orthorhombic HgBr2 [Cmc2_1, orthorhombic]
functional: HSE
calculated bandgap energy: 3.45 eV
measured: band gap = 3.3 eV